DFT results

Zn2InAl3O8 in R-3m / DFT (PBE) / volume: 10.7 Å³ per atom
TiSnS4 in Imma, +0.75% (100) biaxial strain / DFT (PBE) / volume: 22.7 Å³ per atom
2H-GaP, -1% (0001) biaxial strain / PBE+D4 / calculated direct band gap: 1.576 eV; vs lab value: GaP (wurtzite, P63mc): band gap 2.13 eV (nanostructure, 4 K)
NbSF2 in P4/mmm, -3% (001) biaxial strain / MS2 / N(E) within ~0.2 eV of EF: 0.410 states/eV per atom / average electron speed at the Fermi level: 5.456 10⁵ m/s / E_strain: 34.21 meV per atom / mean in-plane stress (negative in compression): -10.01 GPa